WSe2, sheet, two layers, parallel, Se over Se
functional: rev-vdW-DF2
lattice constant a: 3.299 Å
mean distance to the nearest neighbour: 2.542 Å
height between the outermost atoms: 10.57 Å
spacing of the two layers' centres: 7.202 Å

InGaSbAs (space group R3m)
functional: PBEsol
lattice constant a: 4.316 Å
lattice constant c: 21.12 Å
density: 5.572 g/cm³
mean distance to the nearest neighbour: 2.548 Å
mean distance from Ga to its 4 nearest neighbours: 2.597 Å

ordered In0.5Al0.5As0.25P0.5Sb0.25 (space group Pm)
functional: PBEsol
lattice constant a: 7.204 Å
lattice constant b: 4.169 Å
lattice constant c: 7.218 Å
density: 4.409 g/cm³
mean distance to the nearest neighbour: 2.479 Å
β of the conventional cell: 109.6 °

half-Heusler MnCoSb
functional: PBE
lattice constant a: 5.828 Å
density: 7.905 g/cm³
mean distance to the nearest neighbour: 2.524 Å
mean distance from Sb to its 4 nearest neighbours: 2.524 Å
lab value: a = 5.9 Å (cubic fluorite-like)

LiBiTi2O6 (space group R3)
functional: r2SCAN
lattice constant a: 5.383 Å
lattice constant c: 13.68 Å
density: 5.913 g/cm³
mean distance to the nearest neighbour: 1.931 Å
mean distance from Ti to its 3 nearest neighbours: 1.858 Å

ordered In0.5Ga0.5S0.5Se0.5, nanosheet, bilayer, 180° twist, Se above a hollow site
functional: PBE+D3(BJ)
lattice constant a: 3.803 Å
mean distance to the nearest neighbour: 2.513 Å
height between the outermost atoms: 13.05 Å
spacing of the two layers' centres: 8.010 Å

Bi2S3, sheet, two layers, parallel, S over a deeper S
functional: r2SCAN+D3(BJ)
lattice constant a: 4.009 Å
mean distance to the nearest neighbour: 2.773 Å
height between the outermost atoms: 15.98 Å
spacing of the two layers' centres: 9.376 Å

PtS2 (platinum(IV) sulfide), nanosheet, 180°-twisted bilayer, S-on-S stacking
functional: PBE+D3(BJ)
lattice constant a: 3.536 Å
mean distance to the nearest neighbour: 2.389 Å
height between the outermost atoms: 8.493 Å
spacing of the two layers' centres: 6.011 Å

MoSTe, nanosheet, two monolayers in the same orientation, sulfur above molybdenum
functional: PBE+D3(BJ)
lattice constant a: 3.320 Å
mean distance to the nearest neighbour: 2.516 Å
height between the outermost atoms: 9.745 Å
spacing of the two layers' centres: 6.358 Å

CdCl2 (cadmium(II) chloride), nanosheet, two monolayers in the same orientation, chlorine above cadmium
functional: r2SCAN+D3(BJ)
lattice constant a: 3.831 Å
mean distance to the nearest neighbour: 2.643 Å
height between the outermost atoms: 8.786 Å
spacing of the two layers' centres: 5.887 Å

WSeTe, nanosheet, 180°-twisted bilayer, Te-on-W stacking
functional: PBE+D3(BJ)
lattice constant a: 3.392 Å
mean distance to the nearest neighbour: 2.606 Å
height between the outermost atoms: 10.16 Å
spacing of the two layers' centres: 6.642 Å

Tl2O, sheet, two layers, parallel, Tl over Tl
functional: r2SCAN
lattice constant a: 3.523 Å
mean distance to the nearest neighbour: 2.540 Å
height between the outermost atoms: 10.31 Å
spacing of the two layers' centres: 7.274 Å

LaYCl6 (space group P-6)
functional: PBEsol
lattice constant a: 7.356 Å
lattice constant c: 4.156 Å
density: 3.755 g/cm³
mean distance to the nearest neighbour: 2.834 Å
mean distance from Cl to its 3 nearest neighbours: 2.863 Å

GeSe2, sheet
functional: PBE+D3(BJ)
lattice constant a: 3.582 Å
mean distance to the nearest neighbour: 2.567 Å
height between the outermost atoms: 3.040 Å

NiClBr, nanosheet, 180°-twisted bilayer, Cl-on-Br stacking
functional: PBE+D3(BJ)
lattice constant a: 3.547 Å
mean distance to the nearest neighbour: 2.445 Å
height between the outermost atoms: 9.115 Å
spacing of the two layers' centres: 6.384 Å

WVS2Te2 (space group P3m1)
functional: PBE+D3(BJ)
lattice constant a: 3.326 Å
lattice constant c: 12.60 Å
density: 7.623 g/cm³
mean distance to the nearest neighbour: 2.488 Å
mean distance from S to its 3 nearest neighbours: 2.380 Å

LaScNb2O8 (space group I-4)
functional: PBEsol
lattice constant a: 5.187 Å
lattice constant c: 10.91 Å
density: 5.628 g/cm³
mean distance to the nearest neighbour: 1.951 Å
mean distance from Nb to its 4 nearest neighbours: 1.875 Å

PtTe2 (platinum ditelluride), nanosheet, 180°-twisted bilayer, Te-on-Pt stacking
functional: PBE+D3(BJ)
lattice constant a: 3.985 Å
mean distance to the nearest neighbour: 2.692 Å
height between the outermost atoms: 8.273 Å
spacing of the two layers' centres: 5.465 Å

TiTaW (space group Imma)
functional: PBEsol
lattice constant a: 5.148 Å
lattice constant b: 5.268 Å
lattice constant c: 7.363 Å
density: 13.73 g/cm³
mean distance to the nearest neighbour: 2.737 Å
mean distance from Ti to its 6 nearest neighbours: 2.614 Å

PtSeTe (space group P3m1)
functional: PBE+D3(BJ)
lattice constant a: 3.923 Å
lattice constant c: 4.900 Å
density: 10.21 g/cm³
mean distance to the nearest neighbour: 2.610 Å
mean distance from Se to its 3 nearest neighbours: 2.587 Å

NbGa3 (space group I4/mmm)
functional: PBE
lattice constant a: 3.825 Å
lattice constant c: 8.796 Å
density: 7.796 g/cm³
mean distance to the nearest neighbour: 2.705 Å
mean distance from Nb to its 12 nearest neighbours: 2.844 Å
lab value: a = 3.793, c = 8.705 Å (293 K, X-ray diffraction)

WTe2 (tungsten telluride), nanosheet, 180°-twisted bilayer, Te-on-W stacking
functional: rev-vdW-DF2
lattice constant a: 3.534 Å
mean distance to the nearest neighbour: 2.735 Å
height between the outermost atoms: 10.70 Å
spacing of the two layers' centres: 7.053 Å

SiO2 (silicon dioxide) (space group Fd-3m)
functional: r2SCAN
lattice constant a: 7.403 Å
density: 1.968 g/cm³
mean distance to the nearest neighbour: 1.603 Å
mean distance from Si to its 4 nearest neighbours: 1.603 Å
lab value: a = 7.12 Å (high cristobalite, high-temperature form), density = 2.2 g/cm³ (β-cristobalite, high-temperature form)

Zn6SSe5 (space group Cm)
functional: r2SCAN
lattice constant a: 20.61 Å
lattice constant b: 3.965 Å
lattice constant c: 6.518 Å
density: 5.106 g/cm³
mean distance to the nearest neighbour: 2.413 Å
β of the conventional cell: 90.02 °

ordered In0.5Ga0.5S, nanosheet, bilayer, 180° twist, S above a hollow site
functional: r2SCAN+D3(BJ)
lattice constant a: 3.713 Å
mean distance to the nearest neighbour: 2.429 Å
height between the outermost atoms: 12.87 Å
spacing of the two layers' centres: 7.973 Å

Y2Te2Se, nanosheet, parallel-stacked bilayer, Te on top of Te
functional: PBE+D3(BJ)
lattice constant a: 4.196 Å
mean distance to the nearest neighbour: 2.959 Å
height between the outermost atoms: 17.59 Å
spacing of the two layers' centres: 10.65 Å

CuI (copper iodide), nanosheet, parallel-stacked bilayer, I on top of I
functional: PBE+D3(BJ)
lattice constant a: 4.078 Å
mean distance to the nearest neighbour: 2.592 Å
height between the outermost atoms: 11.57 Å
spacing of the two layers' centres: 7.710 Å

CoNiCu (space group P3m1)
functional: PBEsol
lattice constant a: 2.462 Å
lattice constant c: 6.103 Å
density: 9.389 g/cm³
mean distance to the nearest neighbour: 2.434 Å
mean distance from Co to its 12 nearest neighbours: 2.465 Å

MoTe2 (molybdenum ditelluride), nanosheet, two monolayers in the same orientation, tellurium above molybdenum
functional: rev-vdW-DF2
lattice constant a: 3.544 Å
mean distance to the nearest neighbour: 2.732 Å
height between the outermost atoms: 10.72 Å
spacing of the two layers' centres: 7.105 Å

YTaSi2 (space group Pmc2_1)
functional: r2SCAN
lattice constant a: 3.805 Å
lattice constant b: 5.345 Å
lattice constant c: 7.003 Å
density: 7.601 g/cm³
mean distance to the nearest neighbour: 2.579 Å
mean distance from Si to its 2 nearest neighbours: 2.426 Å

AgLi2Sb (space group Fm-3m)
functional: PBEsol
remark: doubtful: the cell's symmetry or starting geometry may have kept it from a lower structure
lattice constant a: 6.462 Å
density: 5.995 g/cm³
mean distance to the nearest neighbour: 2.798 Å
mean distance from Sb to its 8 nearest neighbours: 2.798 Å

WSTe (space group R3m)
functional: PBE+D3(BJ)
lattice constant a: 3.324 Å
lattice constant c: 19.13 Å
density: 9.344 g/cm³
mean distance to the nearest neighbour: 2.523 Å
mean distance from W to its 6 nearest neighbours: 2.572 Å